{"formula": "GeIrRuSi (110) surface", "sg": "P4mm, No. 99", "case": "8.2-Å-thick slab", "xc": "r²SCAN", "electron work function [eV]": 4.96}
{"formula": "Al₃Co (111) surface", "sg": "Pm3̄m, No. 221", "case": "8.7-Å-thick slab", "xc": "GGA-PBE", "electron work function [eV]": 4.27}
{"formula": "carbon", "sg": "R3̄m, No. 166", "case": "two-dimensional crystal, 5-layer slab", "xc": "PBE+D2", "electron work function [eV]": 4.29, "measured": "C (graphene, P63/mmc): work function = 4.6 eV (monolayer)"}
{"formula": "CSi4", "sg": "C2/m", "case": "(110) surface, 9.5 Å film", "xc": "LDA", "electron work function [eV]": 4.51}
{"formula": "MoS₂Te₂W", "sg": "Pm, No. 6", "case": "two-dimensional crystal, 2-layer slab", "xc": "PBE+D3(BJ)", "remark": "doubtful", "electron work function [eV]": 4.11}
{"formula": "BiIn₂SbTe₆", "sg": "Cm, No. 8", "case": "two-dimensional crystal, 2-layer slab", "xc": "PBE+D3(BJ)", "remark": "doubtful", "electron work function [eV]": 4.95}
{"formula": "BiGaInSb (112̄0) surface", "sg": "R3m, No. 160", "case": "6.8-Å-thick slab", "xc": "LDA", "electron work function [eV]": 4.49}
{"formula": "CuPt-type AgPt (101̄0) surface", "case": "5.7-Å-thick slab", "xc": "GGA-PBEsol", "electron work function [eV]": 5.07}
{"formula": "gold (311) surface", "sg": "Fm3̄m, No. 225", "case": "13.8-Å-thick slab", "xc": "PBE+D3(BJ)", "electron work function [eV]": 5.05, "measured": "Au (Fm-3m): work function = 5.1 eV (approximate)"}
{"formula": "Heusler MnCo2Si", "sg": "Fm-3m", "case": "(110) surface, 5.9 Å film", "xc": "r2SCAN+rVV10", "remark": "doubtful", "electron work function [eV]": 4.71}
{"formula": "AlB₂P₃ (112̄0) surface", "sg": "P3m1, No. 156", "case": "5.1-Å-thick slab", "xc": "GGA-PBE", "electron work function [eV]": 5.30}
{"formula": "CGe₃ (112̄0) surface", "sg": "R3m, No. 160", "case": "7.1-Å-thick slab", "xc": "GGA-PBE", "electron work function [eV]": 4.17}